Simulation summary

[AM05] ScAsSSe₃ (space group P1, #1): calculated Eg = 0.48 eV
[rev-vdW-DF2] La₂AgSn intermetallic (space group Fm3̄m, #225): V/N = 29.7 A^3/atom
[hybrid DFT (HSE06)] Sc2PbTiO6 (space group R3), +2.4% biaxial strain in the (0001) plane: calculated Eg = 3.65 eV
[r2SCANh] Ag2ZnGeS4 (space group I-42m): calculated Eg = 1.70 eV; vs lab value: band gap = 2.5 eV (tetragonal)
[DFT-PBEsol] potassium sodium lithium selenide (KNaLi₂Se₂) (space group P4mm, #99): K0 = 28 GPa
[DFT-PBEsol] palladium silver iodide (PdAg₂I₆) (space group P3̄1m, #162): C44 = 4.72 GPa, Poisson's ratio (Hill) = 0.432, longitudinal wave speed cL in a polycrystal = 2.864 km s⁻¹, transverse acoustic velocity vT in polycrystalline form = 0.991 km s⁻¹, Debye temperature from elastic wave velocities = 107.7 K
[GW (G0W0 from PBE)] indium aluminum nitride (InAlN₂) (space group R3m, #160), (101̄0) plane strained biaxially by +1.5%: calculated Eg (direct) = 1.501 eV; vs lab value: Al0.5In0.5N (alloy, wurtzite, P63mc): optical gap = 2.56 eV (film, sputtered on sapphire, degenerate n-type 10^20-10^21 cm-3, Burstein-Moss shifted)
[HISS] TaRuAl intermetallic (space group Cmcm, #63): DOS within ~0.2 eV of EF = 0.232 states/eV per atom
[DFT (r2SCAN)] In2Al3As5 (space group R3m): hole eff. mass (directional harmonic avg.) = 0.199 m₀
[mBEEF] iridium fluoride (IrF₃) (space group R3̄c, #167): E_f = -1.35 eV atom⁻¹; vs lab value: formation enthalpy = -1013 kJ/mol for Ir2F6 (0 K)
[r2SCAN+SOC] Mg₂GeO₄ (space group Imma, #74), under 12 GPa: V/N = 9.6 A^3/atom; vs lab value: Mg2GeO4 (Fd-3m) at ambient pressure: volume = 10.01 Å³/atom (diffraction)
[MACE-MPA-0 (machine-learned potential)] Nb₄Mo₃Ir intermetallic (space group Pmmm, #47): lowest zone-centre optic mode frequency (negative when imaginary) = 80.29 cm^-1
[DFT-PBEsol] Au₂CdSiTe₄ (space group I4̄2m, #121): E_f = -0.07 eV atom⁻¹
[DFT-PBEsol] BeZn4Se4Te (space group Cm) (remark: doubtful): hole eff. mass (directional harmonic avg.) = 0.274 m₀
[DFT (r2SCAN)] LiMgAu₂ intermetallic (space group Cmmm, #65): DOS within ~0.4 eV of EF = 0.259 states/eV per atom, highest phonon frequency at q = 0 for the cell used in the calculation = 371.9 cm^-1
[PET-OMAD-S (machine-learned potential)] SrAg₂SiS₃Se (space group P1, #1), using the BaAg₂SiS₃Se cell parameters: lowest zone-centre optic mode frequency (negative when imaginary) = 40.97 cm^-1